wurtzite CdTe (P63mc), (10-10) surface, 11.9 Å film; HSE03; computed band gap 1.88 eV; vs experimental value: CdTe (P63mc): band gap 1.47 eV (film, UV-Vis absorption)
rhombohedral MgSiN2 (11-20) surface (R-3m, rhombohedral), 8.5 Å film; r²SCAN; E_vac − E_VBM 4.81 eV
hexagonal TaNb5As6 (P-6m2, hexagonal), neutral As vacancy defect (VAs) (site 3 of 3), 36-atom cell; GGA-PBEsol; electronic density of states near the Fermi level (within about 0.4 eV) 0.338 states/eV per atom
In3Al2AsP4 (P1), Ti substituting for In (site 1 of 3), 1 in 9; GGA-PBE; computed largest gap near EF 0.752 eV; computed E_LUMO − E_HOMO 0.000 eV
monoclinic ordered Sc0.6In0.4N (C2/m, monoclinic), neutral N interstitial (N_i), 30-atom cell, from the pure elements; r²SCAN (remark: doubtful: it includes the strain energy of another functional's geometry); formation enthalpy 3.72 eV
monoclinic ordered Si1.5Ge0.5C (P2_1, monoclinic), neutral Li interstitial (Li_i), 24-atom cell; GGA-PBE; electronic density of states near the Fermi level (within about 0.4 eV) 0.183 states/eV per atom
orthorhombic CoFe (010) surface (Cmmm, orthorhombic), 8.0 Å film; GGA-PBEsol; surface formation energy 2.63 J m⁻²
ringwoodite (Mg2SiO4); GGA-PBEsol; K0 185 GPa; vs experimental value: bulk modulus 184 GPa (single crystal, single-crystal X-ray compression)
Cd2Zn2S3Se (P3m1), Li substituting for Zn (site 1 of 2), 1 in 8; GGA-PBEsol; a 3.964 angstrom; unit-cell parameter c 13.32 angstrom; mean dopant–neighbour distance over the 4 closest atoms 2.419 angstrom; volumetric strain based on volume per atom -0.345 %
sellaite (MgF2), (101)-oriented surface, 10.3 Å film; r²SCAN; ⟨dNN⟩ 1.943 angstrom; z_max − z_min of the slab's atomic positions 9.059 angstrom; minimum distance between any two atoms 1.890 angstrom
Sn2Ge2H, 2D sheet, with F for the outermost H; GGA-PBEsol; vacuum work function 7.23 eV
eta-MgZn2 (P6_3/mmc, hexagonal), Sc-on-Mg substitution (ScMg), 1 in 12; GGA-PBE (remark: doubtful: it includes the strain energy of another functional's geometry); energy of substitution -1.03 eV
tetragonal Co2AgCu (110) surface (P4mm, tetragonal), 5.7 Å film; GGA-PBE; electronic density of states near the Fermi level (within about 0.2 eV) 0.744 states/eV per atom; spin polarization near EF -47.60 %; maximum site-projected spin moment 1.882 Bohr magnetons
tetragonal PtCdSb3 (I4mm, tetragonal); r²SCAN (remark: doubtful: it includes the strain energy of another functional's geometry); ΔHf 0.11 eV atom⁻¹
Li4PH (I41/a), (001) surface, 6.0 Å film; HSE06@PBE; computed direct gap Eg,dir 2.335 eV
hexagonal ZrN (P6_3/mmc, hexagonal), B-on-N substitution (BN), under +0.8% of biaxial strain in the (0001) plane, 1 in 18; vdW-DF-C09; electronic density of states near the Fermi level (within about 0.4 eV) 0.282 states/eV per atom
rhombohedral ordered Na0.5Li0.5Ta0.5Nb0.5O3 (R3, rhombohedral), neutral Li vacancy defect (VLi), 40-atom cell, from the pure elements; GGA-PBE (remark: doubtful: it includes the strain energy of another functional's geometry); formation enthalpy 5.45 eV
tetragonal Co3Pd2 (I4/mmm, tetragonal); GGA-PBE; electronic density of states near the Fermi level (within about 0.2 eV) 0.965 states/eV per atom; spin polarization near EF -70.14 %; maximum site-projected spin moment 1.911 Bohr magnetons
tetragonal CoNi2Si6 (100) surface (I4/mmm, tetragonal), 3.8 Å film; GGA-PBE; electronic density of states near the Fermi level (within about 0.2 eV) 0.398 states/eV per atom
monoclinic MgSiO3 (C2/m, monoclinic), Ga-on-Mg substitution (GaMg), 1 in 6; LDA (remark: doubtful: it includes the strain energy of another functional's geometry); energy of substitution 4.43 eV
rhombohedral TiZrPTe2 (R3m, rhombohedral), 2D sheet, 2 layers; LDA (VWN); electronic density of states near the Fermi level (within about 0.2 eV) 0.483 states/eV per atom
rhombohedral HfZrCN (11-20) surface (R3m, rhombohedral), 6.5 Å film; r²SCAN (remark: doubtful); electronic density of states near the Fermi level (within about 0.2 eV) 0.449 states/eV per atom
triclinic Ga2AlAs3 (P1, triclinic), neutral Al vacancy defect (VAl) (site 1 of 2), 24-atom cell, from the pure elements; GGA-PBEsol; formation enthalpy 3.50 eV
Cd2SSe (P4/nmm), As substituting for S, 1 in 8; r2SCAN+rVV10; a 3.931 angstrom; unit-cell parameter c 11.12 angstrom; mean dopant–neighbour distance over the 6 closest atoms 2.776 angstrom; volumetric strain based on volume per atom 0.615 %